First-principles data

Calculations on In5AlAs4N2 (Pmm2, No. 25) with PBEsol yield a density of states within about 0.4 eV of the Fermi energy of 0.084 states/eV per atom. Calculations on ScInGa2O6 (P-3m1, No. 164) (-1% biaxial strain in the (10-10) plane) with PBEsol (remark: without LO-TO splitting) yield a highest-frequency Γ mode without LO–TO splitting of 681 cm-1. With rigid-ion Morse (force field), we obtain for cubic SrTiO3 (Pm-3m) (+1.5% shear strain between [110] and [001]) (remark: without LO-TO splitting) a highest-frequency Γ mode without LO–TO splitting of 698 cm-1. Experimentally, unstrained SrTiO3 (cubic perovskite, Pm-3m) has a highest zone-centre phonon of 546 cm⁻¹ (earlier experimental reports). With PBE, we obtain for Gd2CuO4 (I4/mmm) (-1% uniaxial strain along [001]) an a of 3.918 Å, a unit cell dimension c of 11.85 Å, a calculated density of 8.070 g cm⁻³, a mean NN distance of 2.145 Å, a d_min(Cu–first shell) of 1.959 Å and a d_max from Cu to its first coordination shell of 1.959 Å. Experimentally, unstrained Gd2CuO4 (tetragonal, I4/mmm) has a = 3.89, c = 11.85 Å. Calculations on a sheet of ScTeI with PW91 yield a directional harmonic mean hole mass ⟨1/m_h*⟩⁻¹ of 0.422 m_e and a mean 2D Young's modulus of 36.48 N/m. Calculations on HfTi5N6 (C2/m) (-0.8% uniaxial strain along [100]) with AM05 yield a density of states within about 0.4 eV of the Fermi energy of 0.390 states/eV per atom. Calculations on a sheet of ordered GeS0.5Se0.5 (+2% uniaxial strain in its plane, at right angles to a shortest lattice vector) with HSE06@PBE yield an ionisation energy of 4.50 eV. Calculations on Mn2STe (P-6m2) (+2.4% shear strain between [11-20] and [0001]) with PBE yield a largest local magnetic moment (spin contribution) of 3.926 Bohr magnetons, an energy difference ΔE with respect to the unstrained lattice of 0.500 meV per atom and a τ of 0.340 GPa.